Computed values

AuIn3O6 in P-1 was studied in DFT (r2SCAN), where its bulk modulus equals 171 GPa. The (010) surface of Pd5CuIn2 in Pbam was studied in DFT (r2SCAN), where its surface energy equals 1.49 J/m2. CuCdAlTe3 in C2221 (temperature: 300) was studied in Boltzmann equation in r2SCAN, where its mean lattice thermal conductivity at 300 K by the Boltzmann equation in r2SCAN equals 4.45 W/(m K), its lattice thermal conductivity in its worst direction at 300 K by the Boltzmann equation in r2SCAN equals 3.54 W/(m K), its ratio of the best direction's lattice thermal conductivity to the worst's at 300 K by the Boltzmann equation in r2SCAN equals 1.41, its mean width of the phonons, as a share of their frequency, in r2SCAN at 300 K equals 1.4 % and its share of the lattice thermal conductivity that is tunnelling between modes in r2SCAN at 300 K equals 2.12 %. Within r2SCAN+U, the (11-20) surface of La2CoGaO6 in R-3 (NM calculation) is found to have a surface energy of 1.40 J/m2. Within DFT (r2SCAN), NiIrSi in F-43m is found to have a product of λ and the phonons' mean square energy in r2SCAN of 111 meV² and a logarithmic mean energy of the phonons that couple in r2SCAN of 16.9 meV. Within HSE06, on the structure from B3LYP, PbTi2O6 in P-31m is found to have an electronic permittivity in HSE06 of 5.94. In7GaP8 in F-43m was studied in AMSET without the carriers' screening of phonons (r2SCAN's bands fitted to HSE06's, with spin-orbit coupling), where its share of polar phonons in the pure crystal's scattering of electrons at 900 K equals 95 %, its ratio of the best axis's peak power factor with electrons at 900 K by AMSET to the worst axis's at that doping equals 1.0, its peak power factor with electrons at 900 K by AMSET along the best axis equals 9.5 μW/(cm K²), its conductivity with 10¹⁹ electrons per cm³ at 900 K by AMSET equals 315 S/cm and its mobility with 10¹⁹ electrons per cm³ at 900 K by AMSET equals 197 cm²/(V s). CrTiN2 in R-3m was studied in r2SCAN+U, where its shear modulus equals 191 GPa and its Young's modulus equals 464 GPa. Within r2SCAN+DMFT at 600 K with a fixed double counting, paramagnetic, with an assumed rate for phonons, Mn2FeSn3 in Cmmm is found to have a resistivity at 600 K by DMFT of 225 μΩ cm and a Seebeck coefficient at 600 K by DMFT of -11.4 μV/K. Within DFT (r2SCAN), perovskite GdGaO3 is found to have a net moment of 0.00 μB/atom. Within HSE06+D3, Si2Se in Cmcm (temperature: 300) is found to have a lattice thermal conductivity in its best direction at 300 K by the Boltzmann equation in HSE06 of 26.84 W/(m K), a mean lattice thermal conductivity with one isotope of each element at 300 K by the Boltzmann equation in HSE06 of 20.11 W/(m K), a share of the heat-carrying phonons' scattering that is by four-phonon collisions at 300 K by the Boltzmann equation in HSE06 of 14.6 %, a free path beyond which half of the heat is carried at 300 K by the Boltzmann equation in HSE06 of 43.0 nm, a lattice thermal conductivity along a at 300 K by the Boltzmann equation in HSE06 of 26.84 W/(m K) and a lattice thermal conductivity along b at 300 K by the Boltzmann equation in HSE06 of 2.34 W/(m K). Within DFT (r2SCAN), Pm2SCl2 in R-3m is found to have a least plasma energy over polarisations of 0.13 eV, a ratio of the second-greatest to the greatest of the three principal plasma energies of 1, a share of sunlight that a flat surface absorbs of 43 %, a transmittance of daylight through a film 10 nm thick of 55 %, a plasmonic quality −ε1/ε2 at 633 nm of 0.00 and a reflectance at 633 nm of 44 %. Within DFT (r2SCAN), Sc3AuN in Imma is found to have a density of 6.82 g/cm³, an energy above competing phases of -31 meV/atom, a cohesive energy of 5.39 eV/atom and a states at Fermi level of 0.73 per eV per atom. scheelite SrWO4 (bands: hse06, direction: fastest, kelvin: 300, field: 300, length: 50, screening: 0.046) was studied in ensemble Monte Carlo (on r2SCAN's valleys corrected by HSE06, with an input set by hand) (remark: with an input chosen by hand), where its maximum drift velocity of electrons equals 0.44 10⁷ cm/s, its field at which electrons reach 90% of their maximum velocity equals 1500 kV/cm, its fall of the electrons' velocity between the field of its maximum and twice that field equals 3 %, its drift velocity of electrons at 300 kV/cm equals 0.19 10⁷ cm/s, its mean energy of electrons at 300 kV/cm equals 0.051 eV and its mean velocity of electrons over their first 50 nm at 300 kV/cm equals 0.187 10⁷ cm/s. Be2PbSiP4 in I-4 was studied in DFT (r2SCAN), where its energy of formation equals -0.25 eV/atom. Within DFT (r2SCAN), the (11-20) surface of LiSrCd4 in P-6m2 is found to have a surface energy of 0.73 J/m2. Within DD-r2SCANH with spin-orbit coupling, MgCd2O3 in Cmcm is found to have an excess of the least direct gap over the band gap by DD-r2SCANH of 0.84 eV. Within Boltzmann equation in r2SCAN, with Zn's mass set to 16, K2Zn3SiAs4 in C222 (temperature: 300, grain: 50, mass of: Zn, mass: 16.0) is found to have a mean lattice thermal conductivity in grains of 50 nm at 300 K by the Boltzmann equation in r2SCAN, with one element's mass changed of 1.49 W/(m K). Within DFT (r2SCAN), the (01-12) surface of Mo3N2 in R-3m is found to have a surface energy of 2.78 J/m2. Within DFT (PBEsol), CdIn5O8 in F-43m is found to have a phonon-limited resistivity at 300 K along the best direction of 33.54 μΩ cm, a ratio of the highest to the lowest resistivity by direction of 1.00, a phonon-limited resistivity at 77 K by Ziman's formula of 1.82 μΩ cm, a rise of the phonon-limited resistivity with temperature at 300 K of 0.456 % per K, a Drude lifetime of the electrons at 300 K of 17.8 fs and a plasma energy in PBEsol of 2.87 eV. MgGeTeO6 in P42nm was studied in DD-r2SCANH with spin-orbit coupling, where its excess of the least direct gap over the band gap by DD-r2SCANH equals 0.00 eV. Within DFT (r2SCAN), CuAl2-type Fe2B is found to have a largest atomic moment of 2.46 μB, a magnetisation of 1.97 T, a size of the spin polarisation at Fermi level of 58 % and a lead of parallel spins over the best other order of 164 meV per magnetic atom. Measurements on it find an ordered moment of 1.9 μB (tetragonal CuAl2-type, for Fe) and a saturation magnetisation of 1.51 T (293 K). Within r2SCAN+rVV10, BaAu3Sn4 in P4/mmm is found to have a volume of 25.4 Å³/atom. Ba2Tl in I4/mmm was studied in vdW-DF3-opt2, where its energy of formation equals -0.35 eV/atom. Within r2SCANh, Ca3ZnO4 in P4/mmm is found to have a computed least direct gap of 4.18 eV, a density of 4.06 g/cm³ and an energy above competing phases of 86 meV/atom. Within DFT (r2SCAN), Pr3TiSb5 in P63/mcm is found to have a volume of 27.4 Å³/atom. Experimentally, it has a volume of 26.33 Å³/atom (295 K, diffraction). Ni3Al7 in Im-3m was studied in DFT (r2SCAN), where its shear modulus equals 75 GPa and its Young's modulus equals 188 GPa. Within AMSET (on r2SCAN's bands), CaNdAlO4 in I4mm is found to have a mobility of electrons in the photodiode of 53.5 cm²/(V s) and a mobility of holes in the photodiode of 13.4 cm²/(V s). zinc blende CdSe in F-43m was studied in DFT (r2SCAN), where its shear modulus equals 15 GPa and its Young's modulus equals 42 GPa. When CdSe (F-43m) is measured, the Young's modulus is 53 GPa (film, on GaSb (211)B substrate, nanoindentation). When CdSe (P63mc) is measured, the shear modulus is 15.3 GPa. Within Boltzmann equation in r2SCAN, ZrOSe in P213 is found to have a share of the lattice thermal conductivity that is tunnelling between modes at 300 K by the Boltzmann equation in r2SCAN of 1.58 %, a ratio of the best direction's lattice thermal conductivity to the worst's at 300 K by the Boltzmann equation in r2SCAN of 1.00, a lattice thermal conductivity in its worst direction at 300 K by the Boltzmann equation in r2SCAN of 8.09 W/(m K), a mean width of the phonons, as a share of their frequency, at 300 K by the Boltzmann equation in r2SCAN of 0.65 % and a mean lattice thermal conductivity in r2SCAN at 300 K of 8.09 W/(m K). SrNi2Ge in P63/mmc was studied in DFT (r2SCAN), where its phonon-limited resistivity at 300 K along the best direction in r2SCAN, with any correction for spin-orbit coupling equals 7.91 μΩ cm. Within DFT (r2SCAN), HfTe2 in P-3m1 is found to have a spin polarisation of the current, negative for the minority spin of 0.00 %, a lowest plasma frequency of any direction of 1.13 eV, a highest plasma frequency of any direction of 2.47 eV, a resistivity times mean free path of 56.8 10⁻¹⁶ Ω m², a resistivity times mean free path, along the best axis of 43.1 10⁻¹⁶ Ω m² and a resistivity times mean free path, along the worst axis of 156.4 10⁻¹⁶ Ω m².